zinc-blende gallium phosphide, with r2SCAN cell and atomic positions; r2SCAN with independent particles and G0W0's gap; ε_∞: 8.70; vs experiment: electronic permittivity 9 (zincblende, 298 K)
lutetium monosilicide (LuSi) (Cmcm); GGA-PBEsol; enthalpy of formation: -0.87 eV/atom
CaFe2O4-type strontium indate; r2SCANh; calculated electronic band gap: 3.44 eV; vs experiment: band gap 3.6 eV (tunnel structure)
CuSO₄·5H₂O (P1̄); revPBE (remark: it relaxed far from the starting structure); total magnetic moment per atom: 0.05 μB per atom
rock-salt BaSe (Fm-3m); r2SCAN+D4; static dielectric constant ε_0: 12.1; vs experiment: static permittivity 10.7
iron pyroborate (Fe₂B₂O₅) (P1̄); PBE+D3 (remark: D3 may have made this false); enthalpy of formation: -1.75 eV/atom
LaIn3 (Pm-3m); vdW-DF2; v_L: 3.05 km s⁻¹; transverse acoustic velocity: 1.64 km s⁻¹; Debye temperature: 174 K; vs experiment: Debye temperature 170 K (AuCu3 type, calorimetric, fit to heat capacity over 7-300 K)
tetragonal silver gallium sulfide; MS2; v_L: 4.40 km s⁻¹; transverse acoustic velocity: 1.92 km s⁻¹; Debye temperature: 229 K; vs experiment: Debye temperature 255 K (T -> 0 K)
herzenbergite (tin monosulfide); PET-OMat (a learned potential that was trained on PBE), at its own relaxed structure and not DFT's; enthalpy of formation: -0.44 eV/atom; vs experiment: formation enthalpy -100 kJ/mol (298 K)
Zr3Al (Pm-3m); BEEF-vdW; unit-cell edge length a: 4.384 angstrom; vs experiment: a = 4.37 Å (L1_2)
CrS (C2/c); GGA-PBEsol (remark: in its own antiferromagnetic order); total magnetic moment per atom: 0.00 μB per atom
SnVFe₂ (Fm3̄m); GGA-PBE; average volume per atom: 13.6 A^3/atom; vs experiment: volume 13.23 Å³/atom (diffraction)
D022 vanadium trialuminide; BEEF-vdW; enthalpy of formation: -0.30 eV/atom; vs experiment: formation enthalpy -0.288 eV per atom (at 298 K, by calorimetry)
B1 barium oxide; PET-OMAD, Reuss's bound at 300 K, on a structure that the potential relaxed and DFT didn't; bulk modulus B_0: 66 GPa; vs experiment: bulk modulus 74.06 GPa (298 K, isothermal)
Ti2Ga (P63/mmc); PBE0; total magnetic moment per atom: 0.31 μB per atom
1T-chromium ditelluride; HSE06+D3 (remark: D3 may have made this false; in its own antiferromagnetic order); total magnetic moment per atom: 0.00 μB per atom; vs experiment: saturation moment per atom 0.7 μB (magnetisation)